Compound & Space group & System & expt. & Functional & Remark & Result \\
\hline
AlBNP & Pmm2, #25 & under biaxial strain of -3% in the (010) plane & - & CHGNet 0.3.0 (machine-learned potential) & doubtful: it relaxed to a cell whose proportions differ from the given one's by over 8% & energy relative to the unstrained cell 8.781 meV/atom; mean in-plane stress, positive in tension -3.895 GPa \\
Hf4PbGeAs6 & I-42m, #121 & - & - & DFT (PBEsol) & - & energy of formation -0.6 eV per atom \\
Cd4SSe2Te & P-4m2 & - & - & r2SCAN meta-GGA & - & mean electron mass 0.10 electron masses \\
AlSiP & R3m, #160 & - & - & DFT (PBEsol) & - & shear modulus (Hill average) 49.00 GPa; Young's modulus (Hill average) 123.8 GPa; elastic constant C11 159.4 GPa; elastic constant C12 56.72 GPa; elastic constant C13 42.66 GPa \\
SnSi7 & I-42m & on the lattice of GeSi7 & - & r2SCAN meta-GGA & - & mean distance to the nearest neighbour 2.336 Å; mean distance from the Sn site to its 4 nearest neighbours 2.515 Å \\
ScTi & P-6m2 & 1 + 1 superlattice & - & HSE06 hybrid DFT & - & calculated band gap 0.0 eV \\
Cd2ThS4 & Cmmm, #65 & - & - & r2SCAN+D3(BJ)-ATM & - & volume 24 Å³ per atom \\
MgLaZnIn2 & I4mm, #107 & - & - & AM05 & - & density of states within about 0.2 eV of the Fermi level 0.291 states/eV per atom \\
Mg2CdZn2Se5 & R3m, #160 & +1.5% equibiaxial strain in (0001), other strain components zero & - & LAK & - & calculated smallest direct gap 2.038 eV \\
KAgF6 & R-3m, #166 & pressurized to 3 GPa & - & DFT (PBEsol) & - & static permittivity 5 \\
ScCd2 & P6/mmm, #191 & - & - & PET-MAD-S 1.6 (machine-learned potential) & - & bulk modulus 66 GPa \\
ScZrBi & P4/nmm, #129 & - & - & DFT (PBEsol) & - & energy of formation -0.6 eV per atom \\
MgYNi2P2 & P-3m1, #164 & - & - & DFT (PBEsol) & - & Poisson's ratio (Hill average) 0.293; longitudinal speed of sound in a polycrystal 5.732 km/s; transverse speed of sound in a polycrystal 3.101 km/s; elastic Debye temperature 415.5 K \\
Fr2WOCl5 & I4mm & - & - & DFT (PBEsol) & - & lowest optical phonon at the zone centre (negative if imaginary) 23.17 cm⁻¹ \\
CsCuTe & P-6m2, #187 & - & - & DFT (PBEsol) & - & volume 32 Å³ per atom \\
YLiO2 & R-3m, #166 & - & - & WC & - & mean electron mass 0.49 electron masses \\
Ru3ZnGa2 & P4/mmm, #123 & - & - & HSE06 hybrid DFT & without LO-TO splitting & top optical phonon 233 cm⁻¹ \\
Be2STe & I-42d, #122 & under biaxial strain of +3.6% in the (001) plane & - & r2SCAN meta-GGA & - & volume 19 Å³ per atom \\
BaNiO2 & Cmcm, #63 & +3.6% [001]/[010] shear strain & - & HSE06 hybrid DFT & - & calculated band gap 2.8 eV \\
SnPbMg2SeTe3 & Pm, #6 & - & - & HSE06 hybrid DFT & - & density 5.197 g/cm³; mean distance to the nearest neighbour 2.784 Å; lattice constant a 7.629 Å; lattice constant b 4.398 Å; lattice constant c 8.344 Å; β of the conventional cell 107.4 ° \\
MgCdZn2S4 & Amm2, #38 & - & - & DFT (PBEsol) & - & volume 22 Å³ per atom \\
Y6N3S2O & C2/m, #12 & - & - & r2SCAN meta-GGA & - & density of states within about 0.4 eV of the Fermi level 0.265 states/eV per atom \\
Ga2AlBP4 & P3m1 & +1.5% biaxial strain in the (10-10) plane & - & HSE06 hybrid DFT & - & volume 19 Å³ per atom \\
M'-type YTaO4 & - & +1.5% [010]/[100] shear strain & YTaO4 (P2/c): optical gap 5.1 eV (at an unstated temperature, from absorption and luminescence, on a powder) & sX-LDA & - & calculated band gap 5.4 eV \\
RbCaSbCl6 & P312, #149 & - & - & HSE06 hybrid DFT & doubtful: two programs disagree under PBEsol & lattice constant c 7.213 Å \\
BeCd3Te4 & Cm, #8 & - & - & DFT (PBEsol) & - & shear modulus (Hill average) 16.73 GPa; Young's modulus (Hill average) 44.52 GPa; highest zone-centre vibration of the computed cell 411.2 cm⁻¹; energy of mixing from CdTe and BeTe in the P63mc structure 48.92 meV/atom; Poisson's ratio (Hill average) 0.331; longitudinal speed of sound in a polycrystal 3.388 km/s \\
L12 CrPt3 & Pm-3m & - & volume 14.52 Å³/atom (diffraction) & TM & - & volume 14 Å³ per atom \\
NaLuP2O6 & R3, #146 & - & - & r2SCAN+D3(BJ)-ATM & - & static permittivity 9 \\
ilmenite-type ZnGeO3 & - & - & - & r2SCAN+D3(BJ)-ATM & - & static permittivity 14 \\
Ba4Ca3ScSb4 & I-42m, #121 & - & - & DFT (PBEsol) & - & shear modulus (Hill average) 8.24 GPa; Young's modulus (Hill average) 22.73 GPa; highest zone-centre vibration of the computed cell 209.5 cm⁻¹; energy of mixing from BaCaSb and BaScSb in the P4/nmm structure 26.30 meV/atom; Poisson's ratio (Hill average) 0.379 \\
Pd3In & Pm-3m, #221 & +1% [001] uniaxial strain & - & mBEEF & - & calculated band gap 0.0 eV \\
In5P4Sb & Cm, #8 & +3% [100] uniaxial strain & - & PET-OMAD-S+D3(BJ) (machine-learned potential) & - & lowest optical phonon at the zone centre (negative if imaginary) 39.46 cm⁻¹ \\